First-principles data

Q: What does GGA-PBEsol give for monoclinic vanadium pentoxide (V2O5) [#12]?
A: The lowest zone-center optical phonon frequency (negative if imaginary) is -152.6 cm^-1.

Q: What does LDA give for orthorhombic Mg2Ga2PN [#74]?
A: The E_form is -0.33 eV atom⁻¹.

Q: What does r²SCAN give for orthorhombic Hf2TiN [#71]?
A: The density of states within about 0.2 eV of the Fermi energy is 0.497 states/eV per atom, the mean carrier speed at the Fermi energy is 3.751 10⁵ m/s, the VRH shear modulus G is 89.85 GPa, the Hill Young's modulus E_H is 228.4 GPa, the Poisson's ratio from the Hill-averaged bulk and shear moduli is 0.271 and the isotropic aggregate V_P is 5.165 km/s.

As measured, Sc6WO12 (R-3) has a formation enthalpy of -6577.2 kJ/mol.
Q: What does WC give for rhombohedral Sc6WO12 [#148] (remark: doubtful: it includes the strain energy of another functional's geometry)?
A: The E_form is -3.37 eV atom⁻¹.

Q: What does rev-vdW-DF2 give for monoclinic Ge4Sn [#12]?
A: The density of states within about 0.2 eV of the Fermi energy is 0.043 states/eV per atom.

Task: estimate the HSE06+BSE result for MgZnO2 [P-3m1].
Answer: n_BSE(589 nm) 1.957

Q: What does r²SCAN give for orthorhombic GaAlNP [#26]?
A: The harmonic average of the effective mass of holes over crystal directions is 0.476 m0.

Task: estimate the MACE-MPA-0 (machine-learned potential) result for trigonal InGa4AlSb6 [#156].
Answer: mean atomic volume 30.8 Å³/atom

Q: What does HSE give for orthorhombic CaYIr2Rh2 [#44]?
A: The mean atomic volume is 17.5 Å³/atom.

Q: What does HSE give for ScAu5 [F-43m] (remark: without LO-TO splitting)?
A: The highest phonon wavenumber at q = 0 (without LO–TO splitting) is 244 cm^-1.

Q: What does r2SCAN+D3(BJ)-ATM give for Na3InP2 [Ibam] (-3% biaxial strain in the (001) plane)?
A: The E(ε) − E(0) is 5.441 meV/atom and the mean in-plane stress σ_∥ (positive = tensile) is -1.274 GPa.

Experiment gives unstrained CoB (Pnma) a volume of 7.86 Å³/atom (diffraction).
Task: estimate the GGA-PBEsol result for orthorhombic cobalt monoboride (CoB) [#62] (under biaxial strain of +3% in the (010) plane).
Answer: mean atomic volume 7.8 Å³/atom

Task: estimate the HSE result for rhombohedral HgSc4As4Se [#160] (under uniaxial strain of -1.5% in the [11-20] direction).
Answer: calculated E_g 2.05 eV

Task: estimate the rVV10 result for orthorhombic tin telluride (SnTe) [#62] (external pressure of 4 GPa) (remark: without LO-TO splitting).
Answer: highest phonon wavenumber at q = 0 (without LO–TO splitting) 137 cm^-1

Q: What does GGA-PBEsol give for tetragonal In2B2AsSb3 [#115]?
A: The mean atomic volume is 23.9 Å³/atom.

Task: estimate the r2SCAN+rVV10 result for trigonal Ni2In3 [#164] (under biaxial strain of +1% in the (11-20) plane).
Answer: density of states within about 0.2 eV of the Fermi energy 0.309 states/eV per atom, E(ε) − E(0) 2.078 meV/atom and mean in-plane stress σ_∥ (positive = tensile) 1.927 GPa